Calculated properties

According to DFT-r2SCAN, LaLuCu2O2Te2 (P4mm) (on the lattice of LaLuCu2O2Se2) (remark: without LO-TO splitting) has a highest zone-center phonon of 502 cm⁻¹. According to DFT-PBEsol, Ga₃AgSr₂ (Pmm2, #25) has a bulk modulus of 34 GPa. At the DFT-r2SCAN level, PbTlTeBr (R3m, #160) (remark: doubtful) shows an electron effective mass of 0.23 electron masses. According to rev-vdW-DF2, BN (F-43m) has a volume of 5.9 Å³ per atom. Measurements on it find a volume of 5.91 Å³/atom (diffraction). At the r2SCAN+D3(BJ) level, SnHf₂Se₆ (P3̄m1, #164) (+1.5% equibiaxial strain in (0001), other strain components zero) shows an energy relative to the unstrained cell of 5.168 meV/atom and a mean in-plane stress, positive in tension of 2.086 GPa. According to DFT-HSE06, orthorhombic InYO₃ (under 6 GPa) has a theoretical smallest direct gap of 4.561 eV. According to BLYP, Sn₄AgCo₂ (R3̄m, #166) has a volume of 22.0 Å³ per atom. At the r2SCAN+SOC level, Ag₅Ti (P6̄2m, #189) shows a volume of 17.0 Å³ per atom.